We ran r2SCAN on LiSr3As2H in Pnma (at 600 K) and found that its κph ∥ a is 1.2 W/mK, its phonon thermal conductivity along b is 1.4 W/mK and its lattice part of the thermal conductivity along c is 0.88 W/mK.
When InP4N7 in Pmn21 (at 600 K) is calculated with r2SCAN, the κph ∥ a is 2.7 W/mK, the phonon thermal conductivity along b is 4.4 W/mK and the lattice part of the thermal conductivity along c is 3.9 W/mK.
When FeIn2AlO6 in R3 (at 300 K) is calculated with r²SCAN+U, the κL is 11 W/mK, the isotope-pure lattice thermal conductivity (LTC) is 11 W/mK, the lattice thermal conductivity κL for 100 nm grains is 5.5 W/mK, the phononic thermal diffusivity is 3.8 mm²/s, the volumetric heat capacity at constant volume is 2.90 MJ/(m³ K) and the mode-heat-capacity-weighted average anharmonic linewidth as a percentage of frequency is 1.8.
When Pr2Te4O11 in C2/c (at 600 K) is calculated with r2SCAN, the κL is 1.2 W/mK, the isotope-pure lattice thermal conductivity (LTC) is 1.2 W/mK, the lattice thermal conductivity κL for 100 nm grains is 1.1 W/mK, the phononic thermal diffusivity is 0.50 mm²/s, the volumetric heat capacity at constant volume is 2.46 MJ/(m³ K) and the mode-heat-capacity-weighted average anharmonic linewidth as a percentage of frequency is 6.2.
When KZnP in P63/mmc (at 300 K) is calculated with r2SCAN, the κL is 6.4 W/mK, the isotope-pure lattice thermal conductivity (LTC) is 6.7 W/mK, the lattice thermal conductivity κL for 100 nm grains is 4.7 W/mK, the phononic thermal diffusivity is 4.0 mm²/s, the volumetric heat capacity at constant volume is 1.60 MJ/(m³ K) and the mode-heat-capacity-weighted average anharmonic linewidth as a percentage of frequency is 0.96.
We ran r2SCAN on ordered Sr0.5Ca0.5SnO3 in Pmn21 (at 300 K) and found that its κph ∥ a is 4.7 W/mK, its phonon thermal conductivity along b is 4.8 W/mK and its lattice part of the thermal conductivity along c is 4.9 W/mK.
Measurements on MgTiNi2Sb2 (alloy, F-43m) find a thermal conductivity of 5 W/(m K) (295 K, less the electrons' part, total conductivity less Wiedemann-Franz part). We ran r2SCAN on MgTiNi2Sb2 in I-42d (at 300 K) and found that its κL is 11 W/mK, its isotope-pure lattice thermal conductivity (LTC) is 11 W/mK, its lattice thermal conductivity κL for 100 nm grains is 6.1 W/mK, its phononic thermal diffusivity is 4.9 mm²/s, its volumetric heat capacity at constant volume is 2.17 MJ/(m³ K) and its mode-heat-capacity-weighted average anharmonic linewidth as a percentage of frequency is 0.55.
We ran r²SCAN+U on Mg4VO5 in I4/m (at 600 K) and found that its κph ∥ a is 15 W/mK, its phonon thermal conductivity along b is 15 W/mK and its lattice part of the thermal conductivity along c is 15 W/mK.
When SrBON in P21/c (at 600 K) is calculated with r2SCAN, the κL is 1.4 W/mK, the isotope-pure lattice thermal conductivity (LTC) is 1.4 W/mK, the lattice thermal conductivity κL for 100 nm grains is 1.3 W/mK, the phononic thermal diffusivity is 0.51 mm²/s, the volumetric heat capacity at constant volume is 2.74 MJ/(m³ K) and the mode-heat-capacity-weighted average anharmonic linewidth as a percentage of frequency is 3.7.
We ran r2SCAN on BaCuCrSe3 in P21/m (at 300 K) and found that its κL is 2.2 W/mK, its isotope-pure lattice thermal conductivity (LTC) is 2.2 W/mK, its lattice thermal conductivity κL for 100 nm grains is 1.5 W/mK, its phononic thermal diffusivity is 1.3 mm²/s, its volumetric heat capacity at constant volume is 1.70 MJ/(m³ K) and its mode-heat-capacity-weighted average anharmonic linewidth as a percentage of frequency is 3.2.
We ran r²SCAN+rVV10 on Ca3AsCl3 in Pm-3m (at 600 K) and found that its κL is 1.9 W/mK, its isotope-pure lattice thermal conductivity (LTC) is 1.9 W/mK, its lattice thermal conductivity κL for 100 nm grains is 1.5 W/mK, its phononic thermal diffusivity is 1.3 mm²/s, its volumetric heat capacity at constant volume is 1.53 MJ/(m³ K) and its mode-heat-capacity-weighted average anharmonic linewidth as a percentage of frequency is 7.9.
When Cs2UO2Se2 in C2/m (at 300 K) is calculated with r²SCAN+rVV10, the κph ∥ a is 1.3 W/mK, the phonon thermal conductivity along b is 2.2 W/mK and the lattice part of the thermal conductivity along c is 1.0 W/mK.
When Ca3ZnGe5O14 in P321 (at 300 K) is calculated with r2SCAN, the κL is 1.5 W/mK, the isotope-pure lattice thermal conductivity (LTC) is 1.5 W/mK, the lattice thermal conductivity κL for 100 nm grains is 1.4 W/mK, the phononic thermal diffusivity is 0.59 mm²/s, the volumetric heat capacity at constant volume is 2.52 MJ/(m³ K) and the mode-heat-capacity-weighted average anharmonic linewidth as a percentage of frequency is 4.2.
When Gd3MgAlS7 in P63 (at 600 K) is calculated with r2SCAN, the κL is 1.1 W/mK, the isotope-pure lattice thermal conductivity (LTC) is 1.1 W/mK, the lattice thermal conductivity κL for 100 nm grains is 0.88 W/mK, the phononic thermal diffusivity is 0.56 mm²/s, the volumetric heat capacity at constant volume is 1.89 MJ/(m³ K) and the mode-heat-capacity-weighted average anharmonic linewidth as a percentage of frequency is 4.2.
We ran r2SCAN on Ag2CdO4 in I41/amd (at 300 K) and found that its κph ∥ a is 18 W/mK, its phonon thermal conductivity along b is 18 W/mK and its lattice part of the thermal conductivity along c is 2.5 W/mK.
When Mg14CdZnO16 in Pmmm (at 300 K) is calculated with r2SCAN, the κL is 16 W/mK, the isotope-pure lattice thermal conductivity (LTC) is 17 W/mK, the lattice thermal conductivity κL for 100 nm grains is 7.6 W/mK, the phononic thermal diffusivity is 5.0 mm²/s, the volumetric heat capacity at constant volume is 3.28 MJ/(m³ K) and the mode-heat-capacity-weighted average anharmonic linewidth as a percentage of frequency is 1.3.